Computed values

Crystal; Symmetry; System; Theory; Remark; Result; experiment
LiBeAs; P4/nmm; -; WC; -; theoretical lowest direct bandgap 1.297 eV; -
Zn5NiO6; C2/m; +4.5% shear strain between [100] and [010]; GGA-PBEsol; -; "max. atomic spin moment m_s 1.528 Bohr magnetons; energy relative to the unstrained structure 4.257 meV per atom; shear stress σ_s 3.169 GPa"; -
SrLaAuS₃ (strontium lanthanum gold sulfide); Cmcm; using the SrYAuS₃ cell parameters; r²SCAN; -; lowest zone-center optical phonon frequency (negative if imaginary) 36.06 cm-1; -
IrPS; P213; +3.6% uniaxial strain along [001], other dimensions held; GGA-PBEsol; -; lowest zone-center optical phonon frequency (negative if imaginary) 131.0 cm-1; -
zinc-blende CdS; -; -; GGA-PBEsol; without LO-TO splitting; highest phonon wavenumber at q = 0 (without LO–TO splitting) 235 cm-1; CdS (F-43m): highest zone-centre phonon 246 cm⁻¹ (film, 4.1 nm, 100 K, in situ resonant Raman)
Mg₂SiS₄; Fd-3m; -; optB88-vdW; -; theoretical lowest direct bandgap 1.048 eV; -
A15 V₃Ir; -; +3.6% biaxial strain parallel to (111); LDA; -; density of states within about 0.2 eV of the Fermi energy 0.756 states/eV per atom; -
BaSrTe2O8; R-3; -; GGA-PBEsol; -; "Voigt–Reuss–Hill shear modulus 12.43 GPa; Hill-averaged Young's modulus 33.80 GPa; elastic stiffness constant C11 61.19 GPa; elastic stiffness constant C12 40.06 GPa; elastic stiffness constant C13 32.77 GPa"; -
Ir2Co4AlGa5; I4/mmm; -; GGA-PBEsol; -; "ΔH_mix relative to IrCo₂Al₃ (P4/mmm) and IrCo₂Ga₃ (P4/mmm) 12.23 meV per atom; ν_H 0.310; speed of sound (longitudinal, polycrystalline) 5.459 km s⁻¹; v_t (polycrystal) 2.863 km s⁻¹; θ_D from elastic constants 413.9 K"; -
LaYAg₂Te₄ (lanthanum yttrium silver telluride); P2₁; -; HSE; -; heat of formation -1.16 eV atom⁻¹; -
Zr₂N₂O; I4/mmm; -; PET-MAD-S 1.6 (machine-learned potential); -; "lowest zone-center optical phonon frequency (negative if imaginary) 158.6 cm-1; orientation-averaged phonon thermal conductivity at 300 K 20.71 W/mK; lattice contribution to the thermal conductivity normal to the c axis at 300 K 23.42 W/mK; phonon thermal conductivity along the c-axis at 300 K 15.28 W/mK; lattice thermal conductivity (κ_xx + κ_yy + κ_zz)/3 at 300 K with one isotope per element 21.02 W/mK"; -
Al₄TiGeO₁₀; Amm2; -; HSE; -; theoretical band gap 5.07 eV; -